Ba3Fe2IrO9 [P-3m1]; HSE06; calculated smallest direct gap 1.84 eV
orthorhombic Cs2AgNbS4 [#70]; r²SCAN+rVV10; calculated smallest direct gap 2.32 eV
monoclinic LiAuI4 [#14]; HSE06; calculated smallest direct gap 1.33 eV; calculated energy gap including spin-orbit interaction 0.90 eV; calculated SOC-corrected minimum direct gap 1.21 eV
CsAuPuS3 [Cmcm]; HSE06; calculated smallest direct gap 1.33 eV
monoclinic CsRb3Ag2Sb2 [#6]; r²SCAN+rVV10; calculated smallest direct gap 1.39 eV; calculated energy gap including spin-orbit interaction 1.37 eV
dolomite-type SrSn(BO3)2; HSE06; calculated smallest direct gap 6.29 eV; calculated energy gap including spin-orbit interaction 5.77 eV; calculated SOC-corrected minimum direct gap 6.28 eV
RbK2GdCr2O8 [C2]; r²SCAN+U; calculated smallest direct gap 0.62 eV
La2Mo3O12 [C2/c]; r²SCAN; calculated smallest direct gap 4.03 eV; vs lab value: band gap 3.6 eV (crystalline La2Mo3O12 with isolated MoO4 tetrahedra, powder, diffuse reflectance)
cubic Cd3BeTe4 [#215]; HSE06; calculated smallest direct gap 2.10 eV; calculated energy gap including spin-orbit interaction 1.80 eV; calculated SOC-corrected minimum direct gap 1.80 eV
trigonal KLiPuCl6 [#163]; HSE06; calculated smallest direct gap 2.98 eV
CaCO3·H2O [P31]; HSE06; calculated smallest direct gap 7.46 eV; calculated energy gap including spin-orbit interaction 7.42 eV
C18H12BrNO3 [P1]; HSE06; calculated smallest direct gap 3.24 eV; calculated energy gap including spin-orbit interaction 3.24 eV
monoclinic Na3AgZr2Se6 [#12]; r²SCAN; calculated smallest direct gap 1.25 eV
NdMnAsO [P4/nmm]; HSE06 (remark: 4f levels left out); calculated smallest direct gap 1.75 eV
TlLaI [R-3m]; r²SCAN+rVV10; calculated smallest direct gap 0.98 eV; calculated energy gap including spin-orbit interaction 0.35 eV
monoclinic K2TiI2Br4 [#12]; HSE06; calculated smallest direct gap 2.29 eV; calculated energy gap including spin-orbit interaction 2.03 eV; calculated SOC-corrected minimum direct gap 2.04 eV
Y3In5S12 [P21/m]; HSE06; calculated smallest direct gap 2.54 eV; calculated energy gap including spin-orbit interaction 2.44 eV
SnNb3(PO4)6 [R3]; HSE06; calculated smallest direct gap 1.06 eV
cubic Ba2GdAmO6 [#225]; HSE06; calculated smallest direct gap 3.38 eV
monoclinic RbLiZrSe3 [#11]; HSE06; calculated smallest direct gap 1.78 eV; calculated energy gap including spin-orbit interaction 1.64 eV; calculated SOC-corrected minimum direct gap 1.64 eV
cubic FrTlCl3 [#225]; HSE06; calculated smallest direct gap 2.20 eV; calculated energy gap including spin-orbit interaction 1.51 eV; calculated SOC-corrected minimum direct gap 2.19 eV
orthorhombic NaAgMgBr4 [#74]; HSE06; calculated smallest direct gap 3.90 eV; calculated energy gap including spin-orbit interaction 3.84 eV
monoclinic K3Bi2V3O12 [#15]; HSE06; calculated smallest direct gap 4.17 eV; calculated energy gap including spin-orbit interaction 3.81 eV; calculated SOC-corrected minimum direct gap 3.81 eV
monoclinic LaMoF6 [#12]; HSE06; calculated smallest direct gap 4.61 eV
orthorhombic CdZr2TeO8 [#65]; r²SCAN; calculated smallest direct gap 2.89 eV; calculated energy gap including spin-orbit interaction 2.79 eV
YSeF [Cmcm]; HSE06; calculated smallest direct gap 3.83 eV; calculated energy gap including spin-orbit interaction 3.32 eV
C16H20Co3N14O12 [P-1]; HSE06; calculated smallest direct gap 2.79 eV
Au3TaSe4 [P-43m]; r²SCAN+rVV10; calculated smallest direct gap 1.06 eV; calculated energy gap including spin-orbit interaction 0.62 eV
trigonal KHoCr2O8 [#164]; HSE06 (remark: 4f levels left out); calculated smallest direct gap 3.99 eV
monoclinic Cs2TlPaS4 [#10]; HSE06; calculated smallest direct gap 2.30 eV; calculated energy gap including spin-orbit interaction 1.84 eV; calculated SOC-corrected minimum direct gap 2.06 eV
monoclinic CeCmCl5 [#11]; r²SCAN+U; calculated smallest direct gap 0.54 eV; calculated energy gap including spin-orbit interaction 0.52 eV
orthorhombic C12H8Br2FeN4 [#58]; HSE06; calculated smallest direct gap 2.58 eV